Simulation summary

| compound | symmetry | case | functional | result | observed |
|---|---|---|---|---|---|
| CuBe | P4/nmm | - | GGA-PBEsol | atomic volume 9.5 A^3/atom | CuBe (Pm-3m): volume = 9.82 Å³/atom (diffraction) |
| gold indium telluride AuIn₅Te₈ | P-42m, No. 111 | temperature: 300 | r2SCAN+rVV10 | lattice thermal conductivity along the c axis at 300 K (BTE, r2SCAN) 0.41 W/m-K | - |
| magnesium hafnium nitride MgHfN₂ | R-3m, No. 166 | start: r²SCAN | GW (G₀W₀@r2SCAN) | theoretical band-gap energy 2.34 eV | - |
| silver magnesium tin telluride Ag₂MgSnTe₄ | I-42m, No. 121 | - | r²SCAN | modulus of rigidity (G) 13 GPa; modulus of elasticity in tension 35 GPa | - |
| titanium telluride TiTe₃ | P2₁/m, No. 11 | - | vdW-DF3-opt2 | atomic volume 26.7 A^3/atom | - |
| WC-type MoP | - | spin-orbit: if heavy | phonons alone in r2SCAN, at 300 K | ρ_ph(300 K) from r2SCAN with any SOC correction 11.12 micro-ohm cm; electron λ_mfp(300 K) 10.7 nm | - |
| Zr₂GeO₆ | Pbcn, No. 60 | - | r²SCAN | atomic volume 10.7 A^3/atom | - |
| AgMgBe₂AlTe₅ | P1, No. 1 | - | r2SCAN+rVV10 | E_form -0.52 eV/atom | - |
| palladium tin oxide Pd₃SnO₈ | C2/m, No. 12 | - | r²SCAN | magnetization M 0.00 μB/atom | - |
| tin bismuth selenide SnBi₈Se | Imm2, No. 44 | - | r2SCAN+rVV10 | magnetization M 0.00 μB/atom | - |
| ScSbSe₃ | R3m, No. 160 | - | HSE | theoretical band-gap energy 1.35 eV | - |
| Cd2ZnAs6 | F222 | - | HSE | theoretical band-gap energy 0.96 eV | - |
| BeAl₂SiN₄ | I-4, No. 82 | - | r²SCAN | E_form -1.48 eV/atom | - |
| rubidium copper arsenide Rb₅CuAs₂ | P6₃/mmc, No. 194 | - | HSE06 with spin-orbit coupling | theoretical band-gap energy 0.68 eV | - |
| CdAl₂GeP₄ | I-42m, No. 121 | temperature: 300 | r²SCAN | lattice thermal conductivity along the c axis at 300 K (BTE, r2SCAN) 18.67 W/m-K | - |
| strontium cadmium oxide SrCdO₂ | Fd-3m, No. 227 | carriers: electrons, per-atom: 0.1 | GGA-PBEsol | superconducting critical temperature T_c with 0.1 extra electrons per atom 24.7 K; superconducting T_c from an anisotropic calculation with 0.1 excess electrons/atom 26.2 K; e-ph coupling parameter at an excess electron concentration of 0.1 per atom 2.04; logarithmic average phonon frequency ω_log at a doping of 0.1 electrons per atom 12.0 meV | - |